Compound & Symmetry & System & Functional & Remark & Result & experimental value \\
\hline
Ag2CdP2S6 & - & ultrathin sheet & DFT-LDA & - & electron affinity 4.5 eV & - \\
IrRhNi2Al4 & R-3m & (11-20)-oriented surface, 8.3 Å film & r²SCAN+rVV10 & - & average DOS within approximately ±0.2 eV of the Fermi level 0.366 states/eV per atom & - \\
Ba2P & Cmce & - & HSE06 hybrid DFT & - & average DOS within approximately ±0.4 eV of the Fermi level 0.433 states/eV per atom & - \\
Mg2InPN4 & Pmn21 & - & r2SCAN meta-GGA & doubtful & hole effective mass (harmonic mean over directions) 1.653 mₑ & - \\
Ti3TaW4 & Cmm2 & (1 0 0)-oriented surface, 7.9 Å film & r²SCAN+SOC & doubtful: it includes the strain energy of another functional's geometry & γ_surf 2.9 J/m² & - \\
Sc2Au6In & C2/m & - & MACE-MPA-0 (machine-learned potential) & - & bulk modulus 106 GPa & - \\
Pd3Au8 & C2/m & - & HSE06 hybrid DFT & doubtful: it includes the strain energy of another functional's geometry & formation energy per atom -0.1 eV/atom & - \\
TaPd3 & Pmmn & - & DFT (PBEsol) & without LO-TO splitting & maximum zone-center phonon frequency (no LO-TO splitting) 228 1/cm & - \\
Zr2TiNi4Sb4 & I-42m & lead substitutional on antimony (site 1 of 2), 1 in 12 & DFT (PBEsol) & - & substitutional energy 1.6 eV & - \\
orthorhombic MgGeN2 & Pna21 & phosphorus substitutional on nitrogen (site 2 of 2), 1 in 16 & DD-r²SCANH & - & calculated widest band gap in the vicinity of the Fermi level 4.187 eV; calculated electronic gap between occupied and empty levels 4.187 eV & MgGeN2 (Pna21): band gap = 4.28 eV (film, optical transmittance) \\
YCo2BGe & I4mm & - & DFT (PBEsol) & - & average DOS within approximately ±0.2 eV of the Fermi level 0.470 states/eV per atom; G_VRH 98.85 GPa; Young's modulus (Voigt–Reuss–Hill average) 241.6 GPa; elastic stiffness constant C11 294.1 GPa; elastic stiffness constant C12 112.9 GPa; elastic stiffness constant C13 99.97 GPa & - \\
Ba2MgMoO6 & Fm-3m & Cl substituting for O, 1 in 24 & DFT (PBEsol) & - & substitutional energy 3.2 eV & - \\